{"compound": "tetragonal Ti5C4", "space_group": "I4/m", "method": "r2SCAN", "calculated bandgap energy [eV]": 0.00}
{"compound": "monoclinic Ag3Rh3Ir6Al4", "space_group": "Cm", "system": "at 8 GPa", "method": "HSE06", "calculated bandgap energy [eV]": 0.00}
{"compound": "zircon scandium orthovanadate", "system": "-3.6% uniaxial strain along [001]", "method": "HSE06", "calculated bandgap energy [eV]": 4.38, "lab value": "unstrained ScVO4 (I41/amd): optical gap 3.49 eV (77 K, lowest band of the luminescence excitation spectrum)"}
{"compound": "orthorhombic PtFeCo6", "space_group": "Cmmm", "method": "HSE06", "calculated bandgap energy [eV]": 0.00}
{"compound": "Tl2MnF4", "space_group": "I4/mmm", "system": "on the lattice of Cs2MnF4", "method": "r2SCAN0", "calculated bandgap energy [eV]": 4.24}
{"compound": "trigonal TaW3S3Se5", "space_group": "P3m1", "method": "GFN1-xTB (tight binding)", "calculated bandgap energy [eV]": 0.00}
{"compound": "rhombohedral Mg2YSbO6", "space_group": "R3", "system": "on the lattice of Mg2YBiO6", "method": "DD-r2SCANH", "calculated bandgap energy [eV]": 6.35}
{"compound": "monoclinic CdSnAsSb", "space_group": "Cc", "system": "+2% uniaxial strain along [001]", "method": "optPBE-vdW", "calculated bandgap energy [eV]": 0.00}
{"compound": "orthorhombic LaIrGa2", "space_group": "Cmcm", "method": "HSE06", "calculated bandgap energy [eV]": 0.00}
{"compound": "tetragonal SrCu2O2", "space_group": "I41/amd", "method": "HSE06", "calculated bandgap energy [eV]": 3.27, "lab value": "optical gap 3.3 eV (tetragonal, direct, approximate)"}
{"compound": "Hf2TaS2Se4", "space_group": "P3m1", "method": "r2SCAN+rVV10", "calculated bandgap energy [eV]": 0.00}
{"compound": "monoclinic NiPtBi3", "space_group": "P21/m", "system": "+1.5% uniaxial strain along [001], other dimensions held", "method": "HSE06", "calculated bandgap energy [eV]": 0.00}
{"compound": "tetragonal MgLa2CoC", "space_group": "P4/mmm", "method": "PBEsol", "calculated bandgap energy [eV]": 0.00}
{"compound": "rhombohedral Sn3GeSi10", "space_group": "R3m", "method": "HSE06", "calculated bandgap energy [eV]": 0.63}
{"compound": "hexagonal ZnS (zinc monosulfide)", "space_group": "P63mc", "system": "+0.75% uniaxial strain along [1-100]", "method": "HSE06", "calculated bandgap energy [eV]": 3.37, "lab value": "unstrained ZnS (sphalerite, F-43m): band gap 3.6 eV (at Γ)"}
{"compound": "Fe2PtPd3Ir2", "space_group": "Pmmm", "method": "mTASK", "calculated bandgap energy [eV]": 0.00}